Crystal & Method & Largest site-resolved magnetic moment [μ_B] & Magnetic polarization J [T] & Energy by which FM order is favored over the best competing order [meV per magnetic atom] & experiment \\
\hline
monoclinic potassium trifluorochromate(II) & r2SCAN+U & 3.11 & 0.00 & -2 & ordered moment 3.34 μB (monoclinic perovskite (I112/m), for Cr, 10 K, neutron powder diffraction) \\